{"formula": "Ni8Zn", "sg": "Immm", "xc": "r²SCAN+rVV10", "theoretical density [g cm⁻³]": 9.29, "ΔE vs. competing phases [meV atom⁻¹]": 23, "energy of cohesion [eV per atom]": 4.59, "N(E_F) [per eV per atom]": 0.94}
{"formula": "Ca2HfO4", "sg": "Pbca", "xc": "PBEsol ΔSCF, scaled to measurement", "estimated position of the lowest-energy 4f–5d absorption of trivalent cerium [eV]": 3.21}
{"formula": "half-Heusler NbCoSb", "xc": "r2SCAN", "theoretical bandgap energy [eV]": 0.00}
{"formula": "tetragonal scheelite BiVO4", "sg": "I41/a", "xc": "G0W0 with the Bethe-Salpeter equation (from r²SCAN)", "remark": "estimated for the indirect exciton, with the direct one at 3.26 eV", "theoretical optical gap E_opt from G_0W_0 plus the Bethe-Salpeter equation [eV]": 3.19}
{"formula": "AgSbSe2", "sg": "R-3m", "case": "(10-14) surface", "xc": "r2SCAN", "surface formation energy [J m-2]": 0.22}
{"formula": "Ca7Ga3N2", "sg": "Cmmm", "xc": "r2SCAN", "E_form [eV per atom]": -0.70}
{"formula": "AgNb2Se4", "sg": "P3m1", "xc": "r²SCAN+rVV10", "magnetic moment per atom [μB per atom]": 0.00}
{"formula": "AgGe2As3", "sg": "Cc", "xc": "r²SCAN+rVV10", "theoretical density [g cm⁻³]": 5.61, "ΔE vs. competing phases [meV atom⁻¹]": 83, "energy of cohesion [eV per atom]": 3.38, "N(E_F) [per eV per atom]": 0.05}
{"formula": "Ba7Ca2Mn3V2O20", "sg": "R-3m", "xc": "r²SCAN+U", "G [GPa]": 48, "E [GPa]": 123}
{"formula": "Hg4Se3S", "sg": "P3221", "case": "neutral Hg vacancy, mercury chemical potential at its upper limit", "xc": "r²SCAN+rVV10", "ΔE_f [eV]": 2.16}
{"formula": "Zr3SiO8", "sg": "I-42m", "xc": "HSE06", "min[E_CB2(k) − E_CB1(k)] for k near the CBM (HSE06, up to 5 eV) [eV]": 0.00}
{"formula": "Tl2Mn2O7", "sg": "Fd-3m", "xc": "HSE06", "E_form [eV per atom]": -1.16}
{"formula": "alpha-neodymium(III) sulfide", "xc": "PBEsol", "energy to promote an f electron to empty band states (Hubbard-I limit) [eV]": 6.0}
{"formula": "Ga2Si2O7", "sg": "C2/c", "case": "carriers: electrons", "xc": "HSE06", "min[E_CB2(k) − E_CB1(k)] for k near the CBM (HSE06, up to 5 eV) [eV]": 2.01}
{"formula": "NbMoSi4", "sg": "P2", "xc": "r2SCAN", "bulk elastic modulus [GPa]": 201}
{"formula": "potassium tetracyanoplatinate(II)", "sg": "Pccn", "xc": "r²SCAN+rVV10", "E_form [eV per atom]": -0.26}
{"formula": "FeCo6Ga5(11-20)", "sg": "P-3m1", "xc": "r2SCAN", "r2SCAN-calculated energy of nondissociative adsorption of N2 [eV]": -0.61}
{"formula": "LiLaSb", "sg": "P63/mmc", "xc": "r²SCAN+rVV10", "highest magnetic moment on any atom [Bohr magnetons]": 0.19, "saturation magnetic polarisation J_s [T]": 0.08, "abs(P(E_F)) [%]": 5, "energy advantage of parallel spin alignment over the best alternative arrangement [meV per magnetic atom]": 4}
{"formula": "NiTeO3", "sg": "Pnma", "case": "(100) surface", "xc": "r²SCAN+U", "surface formation energy [J m-2]": 0.58}
{"formula": "Ca2Si2AsP3", "sg": "C2", "xc": "HSE06", "E_form [eV per atom]": -0.72}
{"formula": "Ta4CoBe", "sg": "I422", "case": "(211) surface", "xc": "the study of adsorption in HSE06+D4 (starting from r²SCAN's structures)", "remark": "on one of two sides that nearly tie", "HSE06+D4 adsorption energy of oxygen [eV]": -2.726}
{"formula": "K3Ta4O12", "sg": "Im-3m", "case": "neutral O vacancy", "xc": "r2SCAN", "ΔM_tot per vacancy [Bohr magnetons]": -2.66}
{"formula": "MnCo8", "sg": "I4/mmm", "case": "dilute Cu solute", "xc": "r2SCAN", "Cu solution enthalpy [eV]": 0.14, "dissolution energy of copper at saturation [eV]": 0.14, "relaxation volume of the Cu solute [Å^3]": -2.6, "excess of the dissolution enthalpy at saturation over its element-referenced value [eV]": 0.00}
{"formula": "TiNbSbO6(001)", "sg": "P-1", "xc": "r2SCAN", "remark": "may be polar", "surface formation energy [J m-2]": 1.45}